At the rev-vdW-DF2 level, SnTe (space group Pnma) shows a V/N of 32.2 A^3/atom. When SnTe (Fm-3m) is measured, the volume is 31.11 Å³/atom (diffraction).